Computed values

PET-MAD predicts that the (210) facet of orthorhombic PdSiTi [Pnma, #62] has a MLIP molecular adsorption energy of CO (MLIP-relaxed structures) of -1.71 eV. r2SCAN+U gives weberite-type Ag2CrF7Ni [Imma, #74] (remark: the magnetic order is undecided) a net magnetization of 0.0 Bohr magnetons per atom. r2SCAN+rVV10 predicts that rhombohedral In3S2Se2 [R-3m, #166] has a volume per atom of 24 Å^3/atom. r2SCAN+D4 predicts that trigonal As4GeTe7 [P-3m1, #164] has a volume per atom of 28 Å^3/atom. r2SCAN meta-GGA predicts that the (010) surface of Cu2HgSiTe3S [Cm] (remark: on (010), next to Cu, Hg and Te) has a H2 dissociated-state energy with the fragments next to each other (r2SCAN meta-GGA) of 0.60 eV. r2SCAN meta-GGA gives hexagonal Ge3Hf3Ti2 [P63/mcm, #193] a density ρ of 10.02 g/cm³, an energy relative to competing phases of -24 meV per atom, an atomization energy per atom of 5.82 eV atom⁻¹ and a density of states at the Fermi level of 0.43 per eV per atom. a learned potential, in random cells that it relaxed and DFT didn't gives tetragonal Pd3W [I4/mmm, #139] (pair: Pd W) an E_ord (MLIP energies, cells relaxed with the MLIP and not DFT) of 17 meV per atom. r2SCAN meta-GGA predicts that orthorhombic FeMnZr [Cmcm, #63] has a bulk modulus of 78 GPa. a fit to the RPA's screening (on r2SCAN's bands) predicts that monoclinic C3La2N6 [C2/c, #15] has a screening parameter μ of 1.37 Å⁻¹. r2SCAN meta-GGA predicts that the (001) facet of monoclinic Dy2Rh3Si5 [C2/c, #15] has a WF of 4.2 eV. r2SCAN meta-GGA predicts that an isolated Cr impurity in trigonal C2N4Ti9 [P-3c1, #165] has a solution energy of Cr relative to its pure element of 1.14 eV, an enthalpy of dissolution per Cr atom at saturation of 1.14 eV and a relaxation volume of the Cr solute of -3.5 Å3. r2SCAN meta-GGA gives the (101) facet of chalcopyrite silver gallium selenide a surface energy σ of 0.4 J/m². r2SCAN meta-GGA gives tetragonal AlGaMn [P4/nmm, #129] a formation enthalpy of -0.2 eV atom⁻¹. r2SCAN+rVV10 gives PtCuSn2 [P-3m1] a density ρ of 10.70 g/cm³, an energy relative to competing phases of 2 meV per atom, an atomization energy per atom of 4.63 eV atom⁻¹ and a density of states at the Fermi level of 0.33 per eV per atom. r2SCAN meta-GGA predicts that the (103) surface of ZrTaRu2 [P4/mmm] has a WF of 4.1 eV. r2SCAN meta-GGA predicts that the (131) surface of Ti5VC6 [C2/m] has a WF of 4.3 eV. r2SCAN+rVV10 predicts that hexagonal La2O3 [P-3m1] has a volume per atom of 16 Å^3/atom. Experimentally, La2O3 (Ia-3) has a volume of 18.62 Å³/atom (diffraction). r2SCAN+rVV10 gives rock-salt strontium sulfide [Fm-3m, #225] a formation enthalpy of -2.5 eV atom⁻¹. In experiments on it, the formation enthalpy is -468.6 kJ/mol, or -2.428 eV/atom. DFT (PBEsol) gives TiGa4C4 [P-3m1] a net magnetization of 0.0 Bohr magnetons per atom. r2SCAN meta-GGA gives the (10-12) facet of hexagonal CuErGe [P63mc, #186] a surface energy σ of 1.4 J/m². HSE06 hybrid DFT gives tetragonal MgNaSb [P4/nmm, #129] a calculated bandgap energy of 1.6 eV. r2SCAN meta-GGA predicts that the (111) surface of In2Ir2O7 [Fd-3m] has a r²SCAN adsorption energy of H of -1.93 eV, a CH3 adsorption energy (r2SCAN) of -0.70 eV and a r²SCAN adsorption energy difference ΔE_H − ΔE_CH3 of -1.23 eV. r2SCAN meta-GGA gives Rb2MgZnF6 [P4/mmm] a modulus of rigidity of 45 GPa and an elastic modulus of 113 GPa. r2SCAN+U predicts that rhombohedral Ge9Mg7O24 [R3, #146] (spin polarization neglected) has a calculated bandgap energy of 2.6 eV. r2SCAN meta-GGA predicts that MgMnB2O5 [P-1] has a degree of elongation of the equilibrium particle shape of 1.2, a Wulff shape flatness of 1.61, an area fraction of the dominant facet family in the Wulff shape of 44 %, an average surface energy γ_avg of the Wulff particle of 0.68 J/m², a formation energy at a particle size of 5 nm of -2.524 eV atom⁻¹ and an equilibrium crystal shape (ECS) sphericity Ψ of 0.777. r2SCAN meta-GGA predicts that the (331) facet of cubic CoLa6Pb2 [Fm-3m, #225] (spin polarization neglected) has a surface energy σ of 0.7 J/m². r2SCAN meta-GGA gives rhombohedral Fe4Nd2Rh13 [R3m, #160] a bulk modulus of 186 GPa. HSE06 with spin-orbit coupling where it matters, over all directions predicts that La2MgGeO6 [R-3] has an electron band mass of 1.17 m_e. r2SCAN meta-GGA gives orthorhombic Bi2Pm [Pnma, #62] a formation enthalpy of -0.7 eV atom⁻¹. a fit to the RPA's screening (on r2SCAN's bands) predicts that orthorhombic AgGaTe3Zn [C2221, #20] has a screening parameter μ of 1.16 Å⁻¹. r2SCAN meta-GGA gives a neutral O vacancy defect (VO) in Han purple (BaCuSi2O6) [I4/mmm, #139] (O-rich) a defect formation energy of 4.8 eV. r2SCAN meta-GGA gives α-rubidium azide a density ρ of 2.84 g/cm³, an energy relative to competing phases of -30 meV per atom and an atomization energy per atom of 3.96 eV atom⁻¹. As measured, it has a density of 2.79 g/cm³.